DFT results

crystal & space group & system & measured & functional & remark & top zone-centre optical mode [1/cm] \\
\hline
CsCl-type NpSe & - & - & - & MACE-MPA-0 (machine-learned potential) & without LO-TO splitting & 128 \\
C1 Ge6 Si6 Ta1 & Cm, no. 8 & - & - & PET-OMAD-S (machine-learned potential) & without LO-TO splitting & 669 \\
Ge1 S10 Si1 Tl4 & P1, no. 1 & - & - & PET-OMat-S (machine-learned potential) & without LO-TO splitting & 526 \\
At3 Bi1 & R-3, no. 148 & - & - & rev-vdW-DF2 & without LO-TO splitting & 116 \\
NiIr7 & I4/mmm & - & - & GFN1-xTB (tight binding) & without LO-TO splitting & 133 \\
AgAuNiSn & P3m1 & - & - & HSE & without LO-TO splitting & 240 \\
Sc4SbS2 & Cmcm & - & - & PET-OMAD-S (machine-learned potential) & without LO-TO splitting & 403 \\
C2 Ni1 Ti1 & P4/nmm, no. 129 & - & - & HSE & without LO-TO splitting & 1368 \\
Cr2 Cu12 Mo1 & I4/m, no. 87 & - & - & PET-OMat-S (machine-learned potential) & without LO-TO splitting & 249 \\
Br1 H3 Sn1 & Cmc2$_{1}$, no. 36 & - & - & r2SCAN+D3(BJ) & without LO-TO splitting & 2004 \\
Fe1 Mn2 Pb3 & Cmmm, no. 65 & - & - & PET-OMat-S (machine-learned potential) & without LO-TO splitting & 220 \\
Au3 In3 Ni3 Sn1 & P3m1, no. 156 & - & - & SevenNet-l3i5 (machine-learned potential) & without LO-TO splitting & 199 \\
C1 O1 S1 & R3m, no. 160 & at 3 GPa & C1 O1 S1 (R3m): highest zone-centre phonon 2004 cm⁻¹ (film, 65 K, infrared transmission at normal incidence) & rVV10 & without LO-TO splitting & 1958 \\
CoRh3Bi4P4 & P1 & - & - & MACE-MPA-0 (machine-learned potential) & without LO-TO splitting & 331 \\
Ga2Al2SbAs3 & P3m1 & - & - & MACE-MPA-0 (machine-learned potential) & without LO-TO splitting & 342 \\
MgScAg2 & P4/mmm & - & - & PET-OMat-S (machine-learned potential) & without LO-TO splitting & 216 \\